First-principles data

We ran GW (G₀W₀@PBEsol) on Rb2CaMgSb2 (P-4m2) (+1% uniaxial strain along [001]) and found that its calculated bandgap energy is 1.8 eV.
When NaBrF6 (R-3m) is calculated with HSE06, the cell volume per atom is 14 Å³/atom.
We ran HSE06+D3 on C2H6Zn (P21/c) (at 1 GPa) and found that its m_e* is 0.62 m0.
When trigonal Hf₃Ta₂Se₉Te (P3m1, trigonal) is calculated with rVV10, the density of states within about 0.4 eV of the Fermi energy is 0.339 states/eV per atom.
We ran SCAN on monoclinic cesium tetrafluoroantimonate(III) (C2, monoclinic) and found that its calculated bandgap energy is 4.8 eV.
We ran HSE06 on Zn2SbFe3O8 (R-3m) and found that its calculated bandgap energy is 0.0 eV.
We ran r2SCAN on orthorhombic WMn₂B₄ (Immm, orthorhombic) (biaxially strained by +4.5% in the (010) plane) and found that its magnetic moment is 0.7 μB/atom.
When HgIn4Sb4Se (R3m) (-0.8% uniaxial strain along [11-20]) is calculated with PBEsol, the cell volume per atom is 34 Å³/atom.
We ran HSE06 on orthorhombic Ca₃SnF₂ (Cmcm, orthorhombic) (external pressure of 1.5 GPa) (remark: doubtful) and found that its m_e* is 0.54 m0.
When rhombohedral TiTaV₂O₆ (R3, rhombohedral) is calculated with r2SCAN, the unit cell dimension a is 5.137 Å, the c is 14.26 Å, the crystal density is 6.522 g cm⁻³ and the mean nearest-neighbour distance is 2.002 Å.
When Ti3Ag3Ir2 (R-3m) is calculated with r2SCAN, the density of states within about 0.2 eV of the Fermi energy is 0.892 states/eV per atom.
In experiments on C8O4S2 (Pca21), the volume is 14.67 Å³/atom (diffraction). When orthorhombic C₈O₄S₂ (Pca2₁, orthorhombic) is calculated with rVV10, the cell volume per atom is 14 Å³/atom.
We ran LDA on monoclinic Al₅N₃As₂ (Cm, monoclinic) (remark: doubtful: it includes the strain energy of another functional's geometry) and found that its formation energy from the elements is -1.0 eV/atom.
We ran HSE03 on cubic Sr₃ZnO₄ (Pm3̄m, cubic) and found that its m_e* is 0.19 m0.
We ran rev-vdW-DF2 on monoclinic NbCdI₄ (C2/m, monoclinic) (remark: doubtful: a missing or small moment may come from starting with too little spin, or none) and found that its density of states within about 0.2 eV of the Fermi energy is 0.712 states/eV per atom.
When Ba3As2Sb (P-62m) is calculated with PET-OMat-S+D3(BJ) (machine-learned potential), the formation energy from the elements is -1.0 eV/atom.
When rhombohedral PbZn₆Te₇ (R3m, rhombohedral) (same cell size and shape as CdZn₆Te₇) is calculated with HSE06, the calculated bandgap energy is 1.3 eV.
When trigonal HfW₃Se₅Te₃ (P3m1, trigonal) is calculated with PBEsol (remark: doubtful: it includes the strain energy of another functional's geometry), the formation energy from the elements is -0.3 eV/atom.
We ran PET-OMat-S (machine-learned potential) on tetragonal Ca₅Ga₄Ge (P4/mmm, tetragonal) (remark: doubtful: it relaxed to a cell whose proportions differ from the given one's by over 8%; without LO-TO splitting) and found that its highest Γ-point phonon frequency is 180 cm-1.
We ran EAM (force field) on monoclinic Ni₂Pd₅ (C2/m, monoclinic) and found that its Voigt–Reuss–Hill shear modulus is 50.01 GPa, its VRH Young's modulus is 137.3 GPa, its VRH Poisson's ratio is 0.373, its polycrystalline longitudinal elastic wave velocity v_l is 4.714 km/s, its S-wave velocity of the polycrystalline material is 2.124 km/s and its θ_D^el is 296.6 K.
We ran HSE12s on orthorhombic Rh₅Cu₃ (Cmmm, orthorhombic) and found that its cell volume per atom is 13 Å³/atom.
We ran r2SCAN on tetragonal Mn₃FeNi₂ (P4/mmm, tetragonal) and found that its magnetic moment is 2.5 μB/atom.
When monoclinic CdSn₅Te₆ (C2/m, monoclinic) (under biaxial strain of +3% in the (001) plane, other dimensions fixed) is calculated with BEEF-vdW, the calculated bandgap energy is 0.0 eV.
We ran PBEsol on tetragonal GePb₄C₄Sn (I4̄, tetragonal) and found that its calculated bandgap energy is 0.0 eV.
When cubic magnesium bromide (Fm3̄m, cubic) is calculated with PBEsol (remark: doubtful: the cell is unstable against strain in DFT), the elastic modulus C11 is 119.8 GPa, the elastic modulus C12 is 4.96 GPa and the elastic modulus C44 is -14.34 GPa.
When CuFeSb (P4/nmm) is calculated with PET-OMat-S (machine-learned potential), the K_0 is 92 GPa.
We ran PET-OMAD-S (machine-learned potential) on trigonal Cd₂Be₄Se₃Te₃ (P3m1, trigonal) (biaxially strained by +0.8% in the (0001) plane) and found that its energy relative to the unstrained structure is 0.969 meV per atom and its mean in-plane stress σ_∥ (positive = tensile) is 0.821 GPa.
When monoclinic indium disilicate (C2/m, monoclinic) (ε_[001] = +1.6%, uniaxial) is calculated with LAK, the calculated lowest direct bandgap is 3.807 eV.
We ran revM06 on monoclinic C₆H₆N₂O₄S (Cc, monoclinic) (+1.5% [001]/[010] shear strain) and found that its calculated lowest direct bandgap is 5.726 eV.
When orthorhombic Co₄AgCu (Amm2, orthorhombic) is calculated with HSE06, the magnetic moment is 1.3 μB/atom.
We ran PET-OMAD-S (machine-learned potential) on Zn8S5Se2Te (P3m1) (+1.5% biaxial strain in the (0001) plane) and found that its cell volume per atom is 21 Å³/atom.
When unstrained Mo3C2 (complex hexagonal, P63/mmc) is measured, the band gap is 0 eV (a metal, no gap). When orthorhombic Mo₃C₂ (Cmcm, orthorhombic) (same cell size and shape as Fe₃C₂) is calculated with HISS (remark: doubtful: it relaxed to a cell whose proportions differ from the given one's by over 8%), the calculated bandgap energy is 0.0 eV.